* hexagonal CdTe: HSE03 calculated band gap 1.40 eV [experiment: CdTe (wurtzite, P63mc): band gap = 1.53 eV (nanostructure, micro-photoluminescence)]
* ordered TiSi0.5Ge0.5 (P2/m): r²SCAN (remark: doubtful: it includes the strain energy of another functional's geometry) enthalpy of formation -0.48 eV/atom
* Mn6O5F7 (C2): r²SCAN magnetic moment per atom 1.39 μB/atom
* cubic SrTiO3 (Pm-3m), at 1.5 GPa: GGA-PBEsol effective mass of electrons 0.53 mₑ [experiment: SrTiO3 (Pm-3m): electron mass = 1.5 mₑ (a cyclotron mass, at a low temperature, by quantum oscillations, on electron-doped single crystals)]